DFT results

| compound | space group | system | theory | remark | result | experiment |
|---|---|---|---|---|---|---|
| rhombohedral Nb2V3Mo | R-3m | -3% biaxial (0001) strain at constant perpendicular cell length | hybrid DFT (HSE06) | - | energy difference ΔE with respect to the unstrained lattice 45.62 meV/atom; average in-plane normal stress (+ tensile, − compressive) -16.92 GPa | - |
| tetragonal GdMn2Si2 | I4/mmm | +1.6% biaxial (001) strain at constant perpendicular cell length | optPBE-vdW | - | DOS near EF (about ±0.2 eV) 0.628 states/eV per atom; spin polarization near the Fermi level -26.02 %; largest atomic spin magnetic moment 6.742 Bohr magnetons; energy difference ΔE with respect to the unstrained lattice 6.731 meV/atom; average in-plane normal stress (+ tensile, − compressive) 4.253 GPa | - |
| orthorhombic NaSbO3 | Cmcm | [010] axis strained uniaxially by -2% | optB88-vdW | - | mh* (harmonic average over directions) 1.558 m0 | - |
| cubic YbAs | Fm-3m | - | DFT (PBEsol) | - | theoretical density 9.170 g/cm3 | density 8520 kg/m³ (NaCl structure, single crystal, X-ray lattice constants) |
| hexagonal LaInBi2 | P6/mmm | lattice parameters set to LaGaBi2 values | DFT (r2SCAN) | - | average distance from each atom to its closest neighbor 3.035 angstrom; ⟨d⟩ from the In site to its 2 NNs 2.661 angstrom | - |
| orthorhombic CdGePSb | I212121 | - | DFT (r2SCAN) | - | theoretical density 5.242 g/cm3; average distance from each atom to its closest neighbor 2.502 angstrom; a 5.962 angstrom; b lattice parameter 6.162 angstrom; length of lattice vector c 11.65 angstrom; ⟨d⟩ from the Sb site to its 4 NNs 2.700 angstrom | - |
| Be4CdS5 | P3m1 | - | DD-PBE0 | - | calculated minimum direct band gap 2.351 eV | - |
| triclinic AlGa4NP4 | P1 | biaxial ε∥ = -1.6%, (001) plane | hybrid DFT (HSE06) | - | a 5.173 angstrom; b lattice parameter 6.317 angstrom; length of lattice vector c 6.475 angstrom; theoretical density 4.161 g/cm3; average distance from each atom to its closest neighbor 2.139 angstrom; shortest P–neighbor distance in the first coordination shell 2.318 angstrom | - |
| tetragonal LuFeNO | P4/mmm | - | PBEsol+DMFT | - | maximum PM-phase persistent d-shell moment 3.824 Bohr magnetons; largest instantaneous d-electron local moment 3.853 Bohr magnetons | - |
| monoclinic BiS2 | C2/m | [001] axis strained uniaxially by -1.6% | GW (G0W0@r²SCAN) | - | calculated Eg 1.54 eV | unstrained BiS2 (C2/m): optical gap 1.1 eV (at an unstated temperature, by UV-Vis-NIR spectroscopy) |
| rammelsbergite (NiAs2) | Pnnm | biaxial ε∥ = +2.25%, (001) plane | r²SCAN+rVV10 | - | V/N 16.5 Å³ per atom | unstrained NiAs2 (Pnnm): volume 16.29 Å³/atom (diffraction) |
| monoclinic SnCo2SeS2 | C2/m | - | DFT (PBEsol) | without LO-TO splitting | highest phonon wavenumber at q = 0 (without LO–TO splitting) 357 cm⁻¹ | - |
| SnZn2SeTe2 | P3m1 | - | PET-OMat-S (machine-learned potential) | - | formation energy from the elements -0.37 eV/atom | - |
| NbMnAl | P63/mmc | on the lattice of NbMnGa | DFT (PBEsol) | - | average distance from each atom to its closest neighbor 2.553 angstrom; ⟨d⟩ from the Al site to its 11 NNs 2.711 angstrom | - |
| hexagonal Nb6FeBi2 | P-62m | biaxial ε∥ = -4.5%, (11-20) plane | DFT (PBEsol) | - | V/N 17.9 Å³ per atom | - |
| SrPbTeO6 | P312 | - | WC | - | V/N 15.2 Å³ per atom | - |
| cubic Pd7Pb | Fm-3m | external pressure of 4 GPa | EAM (force field) | - | V/N 15.9 Å³ per atom | - |
| trigonal ordered Ga0.75Al0.25Te0.25Se0.75 | P3m1 | biaxial ε∥ = +1.5%, (0001) plane | r²SCAN+D3(BJ) | - | V/N 26.6 Å³ per atom | - |
| hexagonal Laves phase YOs2 | - | biaxial ε∥ = +3.6%, (0001) plane | optB88-vdW | - | DOS near EF (about ±0.4 eV) 1.035 states/eV per atom; energy difference ΔE with respect to the unstrained lattice 31.44 meV/atom; average in-plane normal stress (+ tensile, − compressive) 8.130 GPa | - |
| Mg2Zr3O8 | C2/m | - | DFT (r2SCAN) | - | formation energy from the elements -3.38 eV/atom | - |
| cubic KTaN2 | Fd-3m | - | r²SCAN0 | - | calculated Eg 3.30 eV | KTaN2 (Pbca): band gap 2.5 eV (powder, diffuse reflectance) |
| hexagonal Cd3S2Se | P63mc | external pressure of 2 GPa | DFT (r2SCAN) | - | V/N 25.7 Å³ per atom | - |
| tetragonal Ta4CrW3N4 | I4mm | biaxial ε∥ = +3%, (001) plane | hybrid DFT (HSE06) | - | calculated Eg 0.00 eV | - |
| rhombohedral ordered LiLuPdSn0.5Si0.5 | R3m | lattice parameters set to Li2Lu2Pd2SiGe values | DFT (r2SCAN) | - | electron band mass 0.44 m0 | - |